First-principles data

1. Y4Au3Zn (space group P4/mmm), -1% biaxial strain in the (001) plane: r2SCAN+SOC average DOS within approximately ±0.2 eV of the Fermi level 0.549 states/eV per atom, elastic strain energy 1.826 meV per atom, average in-plane stress (tensile positive) -1.345 GPa
2. WNb6 (space group I4/mmm): r2SCAN meta-GGA average DOS within approximately ±0.2 eV of the Fermi level 1.253 states/eV per atom
3. Ca4AgTiN2 (space group Amm2): r2SCAN meta-GGA average DOS within approximately ±0.2 eV of the Fermi level 0.314 states/eV per atom, spin polarization near the Fermi level -10.20 %, largest atomic spin magnetic moment 1.739 Bohr magnetons
4. tetragonal NbFe2Al (space group P4/mmm): r2SCAN meta-GGA average DOS within approximately ±0.2 eV of the Fermi level 0.464 states/eV per atom, mean Fermi velocity ⟨vF⟩ 1.919 10⁵ m/s
5. tetragonal ordered TiIn0.5Ga0.5 (space group P4/mmm): r2SCAN meta-GGA average DOS within approximately ±0.2 eV of the Fermi level 0.641 states/eV per atom, mean Fermi velocity ⟨vF⟩ 3.708 10⁵ m/s, G_VRH 68.27 GPa, Hill Young's modulus EH 171.0 GPa, elastic tensor component C11 208.9 GPa, elastic tensor component C12 64.46 GPa
6. SrAuAs (space group P-6m2), -2.4% biaxial strain in the (0001) plane: r2SCAN meta-GGA average DOS within approximately ±0.2 eV of the Fermi level 0.260 states/eV per atom, mean Fermi velocity ⟨vF⟩ 4.038 10⁵ m/s, elastic strain energy 17.87 meV per atom, average in-plane stress (tensile positive) -4.966 GPa
7. cubic IrPd3 (space group Pm-3m): SOGGA (remark: doubtful) average DOS within approximately ±0.2 eV of the Fermi level 1.350 states/eV per atom, mean Fermi velocity ⟨vF⟩ 3.290 10⁵ m/s
8. hexagonal LuIrAl (space group P-62m), -2.4% biaxial strain in the (0001) plane: r2SCAN meta-GGA average DOS within approximately ±0.2 eV of the Fermi level 0.712 states/eV per atom, elastic strain energy 4.676 meV per atom, average in-plane stress (tensile positive) -1.988 GPa
9. tetragonal Hf4AuIn3 (space group I4/mmm): DFT (PBEsol) average DOS within approximately ±0.2 eV of the Fermi level 0.721 states/eV per atom
10. orthorhombic BaCuSi2 (space group Cmcm): r2SCAN meta-GGA average DOS within approximately ±0.2 eV of the Fermi level 0.416 states/eV per atom
11. 1T-zirconium(IV) telluride (space group P-3m1), +1.6% uniaxial strain along [1-100], other dimensions held: r2SCAN+D3(BJ) average DOS within approximately ±0.2 eV of the Fermi level 0.207 states/eV per atom, mean Fermi velocity ⟨vF⟩ 3.615 10⁵ m/s, elastic strain energy 1.833 meV per atom, uniaxial stress (tension positive) 1.188 GPa
12. hexagonal Mn3Ir (space group P63/mmc): DFT-LDA average DOS within approximately ±0.2 eV of the Fermi level 1.037 states/eV per atom
13. monoclinic Ca4Pd3PtZn2 (space group C2): HSE06 hybrid DFT average DOS within approximately ±0.2 eV of the Fermi level 0.324 states/eV per atom
14. cubic PtAg3 (space group Pm-3m), +1.2% shear strain between [001] and [110]: AM05 average DOS within approximately ±0.2 eV of the Fermi level 0.286 states/eV per atom, mean Fermi velocity ⟨vF⟩ 8.462 10⁵ m/s, elastic strain energy 0.415 meV per atom, shear stress τ 0.746 GPa
15. Mn3Ge (space group P63/mmc): DFT (PBEsol) average DOS within approximately ±0.2 eV of the Fermi level 1.285 states/eV per atom, spin polarization near the Fermi level 51.72 %, largest atomic spin magnetic moment 1.461 Bohr magnetons, E_MCA (positive: easy axis, negative: easy plane) -0.152 meV per atom, MAE per unit volume (positive for easy-axis anisotropy) -2.121 MJ/m³, orbital magnetic moment of the most magnetic element 0.013 Bohr magnetons [experimental value: ordered moment = 2.5 μB (for Mn, roughly, at 100 K, by neutron diffraction, on a powder); Mn3Ge (D0_22, I4/mmm): magnetic anisotropy constant = 0.91 MJ/m³ (298 K)]
16. TaS2 (space group R-3m): r2SCAN+D3(BJ) average DOS within approximately ±0.2 eV of the Fermi level 0.503 states/eV per atom, mean Fermi velocity ⟨vF⟩ 5.319 10⁵ m/s